Y<sub>2</sub>CdSe<sub>4</sub> in P3m1, P3m1 order with 25% unlike pairs; PBEsol; ΔE relative to the P-6m2 configuration 86.00 meV per atom
beta-gallium monoselenide in P6<sub>3</sub>/mmc, +0.8% biaxial strain in the (0001) plane; PBE+D3(BJ); out-of-plane strain normal to (0001) -0.453 %
PtPdGeSi in P2<sub>1</sub>/m, +0.5% biaxial strain in the (100) plane; TPSS; N(E) within ~0.2 eV of E<sub>F</sub> 0.275 states/eV per atom; strain energy E<sub>s</sub> 0.534 meV per atom; mean biaxial stress (tension positive) 1.134 GPa
ordered Ba<sub>0.25</sub>Sr<sub>0.75</sub>Pb in Cm; LDA; N(E) within ~0.2 eV of E<sub>F</sub> 0.458 states/eV per atom
ordered SrZr<sub>0.5</sub>Ti<sub>0.5</sub>O<sub>3</sub> in P4mm; PBEsol; E<sub>f</sub> -3.3 eV/atom
TiWO<sub>5</sub> in Pmc2<sub>1</sub>; LAK; m<sub>e</sub>* 0.98 mₑ
BaSrScNbO<sub>6</sub> in P4/nmm, -1.2% uniaxial strain along [110]; PBE; unit-cell edge length a 5.789 Å; c lattice constant 8.322 Å; density ρ 5.463 g cm⁻³; average nearest-neighbor distance 2.161 Å; minimum first-shell coordination distance d<sub>min</sub> of Ba 2.828 Å; longest Ba bond length in the first coordination shell 3.011 Å
MnWO4 in Cmmm, no spin; WC (remark: doubtful: it includes the strain energy of another functional's geometry); energy difference ΔE with respect to the ferromagnetically initialised state 564.9 meV per Mn atom
NbVW<sub>2</sub> in Cm; LDA (remark: doubtful: it includes the strain energy of another functional's geometry); energy per atom referenced to the P2/m-ordered phase with 50% unlike pairs -0.714 meV per atom
alpha-germanium(II) telluride in R3m, -1.6% biaxial strain in the (0001) plane; PET-MAD-S 1.6 (machine-learned potential) (remark: without LO-TO splitting); highest optical phonon frequency at Γ 156 cm-1 [measured: unstrained GeTe (rhombohedral, R3m): highest zone-centre phonon 122 cm⁻¹ (A1 mode, Raman)]
NaLaTi<sub>2</sub>O<sub>6</sub> (sodium lanthanum titanate) in P4/mmm; SevenNet-0 (machine-learned potential); C44 72.62 GPa; Poisson's ratio from the Hill-averaged bulk and shear moduli 0.292; isotropic aggregate V<sub>P</sub> 7.614 km/s; polycrystalline shear wave velocity 4.126 km/s; Debye temperature (elastic) 599.2 K
TaV<sub>2</sub>Ga<sub>2</sub> in P4/mbm; PBE; magnetization M 0.0 μB/atom
FePtPdNi in Pmmm, +1.5% biaxial strain in the (010) plane; LDA; magnetization M 1.1 μB/atom
LaSc<sub>2</sub>S<sub>4</sub>Cl in P4/mmm; PBE (remark: without LO-TO splitting); highest optical phonon frequency at Γ 327 cm-1
ordered W<sub>0.5</sub>Mo<sub>0.5</sub>SSe in Pm, -4.5% biaxial strain in the (001) plane, other dimensions held; HSE06@PBE; calculated direct gap E<sub>g</sub>,dir 1.635 eV [measured: W0.5Mo0.5SSe (alloy, P63/mmc): optical gap 1.74 eV (nanostructure, UV-Vis absorbance)]
Sn3S2Se4 in R3, at 1 GPa; GLLB-SC; calculated direct gap E<sub>g</sub>,dir 1.422 eV
AgYSTe in R3m; SevenNet-l3i5 (machine-learned potential); V/N 25 Å³ per atom
Hf<sub>2</sub>ZrGeSi<sub>2</sub>N<sub>8</sub> in C2; PBEsol (remark: doubtful: the differences between the cells may be largely numerical noise or rounding); m<sub>e</sub>* 0.66 mₑ
MgAl in R-3m, -3% uniaxial strain along [1-100]; PET-OMat-S (machine-learned potential); minimum optical phonon frequency ω<sub>min</sub> at the Γ point (imaginary modes negative) 139.5 cm-1
TaNb<sub>5</sub>N<sub>6</sub> in Imm2; SevenNet-0 (machine-learned potential); E<sub>f</sub> -1.0 eV/atom
RbAgO in I4/mmm; HSE06@PBE; calculated band-gap energy 3.0 eV
wurtzite carborundum; r²SCAN; calculated direct gap E<sub>g</sub>,dir 4.491 eV [measured: SiC (cubic, F-43m): smallest direct gap 6.0 eV (300 K)]
Li<sub>12</sub>Mn<sub>4</sub>SO<sub>11</sub> in Amm2; B3LYP (remark: not the ground state); calculated band-gap energy 1.5 eV
Hf2Ag in I4/mmm; MACE-MPA-0 (machine-learned potential) (remark: without LO-TO splitting); highest optical phonon frequency at Γ 147 cm-1